Computed values

[r2SCAN] AlZn3Mg2 (R-3m, rhombohedral): ρph(300 K) in the ab plane = 10.86 μΩ-cm, phonon-limited electrical resistivity ρc at 300 K = 10.54 μΩ-cm, electron-phonon coupling parameter = 0.457, electronic mean free path at T = 300 K = 10.40 nm
[MS0] Cd2PCl2 (C2/m, monoclinic) (remark: doubtful): directionally averaged hole effective mass (harmonic mean) = 1.007 mₑ
[AK13] SeO2 (P4_2/mbc, tetragonal), under biaxial strain of -2% in the (001) plane: calculated bandgap energy = 4.1 eV
[r2SCAN] TaNbBi2 (Pmm2), -2% biaxial strain in the (010) plane: distance from Nb to its farthest first-shell neighbor = 2.887 Å, strain component in the direction normal to (010) = 2.608 %
[HSE06] TaAl2C3 (P-3m1, trigonal): DOS near EF (about ±0.2 eV) = 0.207 states/eV per atom
[G0W0+BSE] TaNa7O6 (R3, rhombohedral): Eb (lowest direct exciton) = 0.931 eV, energy of the lowest optically active exciton = 4.225 eV, refractive index at λ = 589 nm from the Bethe–Salpeter equation = 1.850
[SCAN] KF (Fm-3m, cubic): calculated bandgap energy = 6.9 eV; vs experimental value: band gap 10.8 eV
[DSH] Ca4Bi2O (I4/mmm), +3% shear strain between [100] and [001]: calculated bandgap energy = 1.6 eV
[r2SCAN+rVV10] NiTa2Si2 (Immm, orthorhombic): DOS near EF (about ±0.2 eV) = 0.219 states/eV per atom
[HSE06] Lu2RhNi (P4/mmm): lowest q = 0 optical phonon frequency ν_opt (minus sign if imaginary) = 67.31 1/cm
[r2SCAN] Ag2MgSiSe4 (I-42m, tetragonal), ε_[001] = -3%, uniaxial (remark: without LO-TO splitting): ω_max(Γ) = 406 1/cm
[HSE06] Al4Mo (R-3m, rhombohedral): enthalpy of formation = 0.0 eV per atom
[r2SCAN] Ga3PAsSb (C222_1, orthorhombic): ρ = 5.105 g/cm3, average nearest-neighbor distance = 2.435 Å, unit-cell parameter a = 5.760 Å, cell parameter along the b axis = 17.16 Å, cell parameter along the c axis = 5.748 Å, mean bond length between the Ga site and its 4 nearest neighbours = 2.491 Å
[MACE-MPA-0 (machine-learned potential)] AlNbO4 (F-43m) (remark: without LO-TO splitting): ω_max(Γ) = 939 1/cm
[HSE06] AuPd2Mg (C2/m, monoclinic): DOS near EF (about ±0.4 eV) = 0.253 states/eV per atom
[PBEsol] CrHfSi2C4 (P3m1, trigonal): enthalpy of formation = 0.1 eV per atom
[r2SCAN] ScRbTeSe (P1, triclinic) (remark: doubtful): electron effective mass m* = 0.71 mₑ
[r2SCAN] RbVCl3 (P63/mmc) (remark: not the ground state): maximum local spin moment = 2.611 μ_B; vs experimental value: ordered moment 2.31 μB (for V, neutron diffraction)
[DD-PBE0] BaP2B2O7 (R-3m, rhombohedral): calculated bandgap energy = 6.7 eV
[r2SCAN+D3(BJ)-ATM] In2Zn2CdO6 (R3m, rhombohedral), under biaxial strain of -1.5% in the (11-20) plane: strain energy per atom = 3.222 meV/atom, average in-plane stress (σxx + σyy)/2 (tensile > 0) = -2.539 GPa
[TM] PbHgO3 (R3c, rhombohedral): enthalpy of formation = -0.7 eV per atom
[PBEsol] CoSiN2 (P6_3/mmc, hexagonal), in the unit cell of CoCN2: lowest q = 0 optical phonon frequency ν_opt (minus sign if imaginary) = -247.7 1/cm
[SCAN] BC8 Si, under biaxial strain of -0.8% in the (001) plane: strain energy per atom = 1.704 meV/atom, average in-plane stress (σxx + σyy)/2 (tensile > 0) = -1.843 GPa
[r2SCAN] NiPt3Ti4Ge4 (R3m, rhombohedral) (remark: doubtful): lattice thermal conductivity κL along c at 300 K = 10.56 W/mK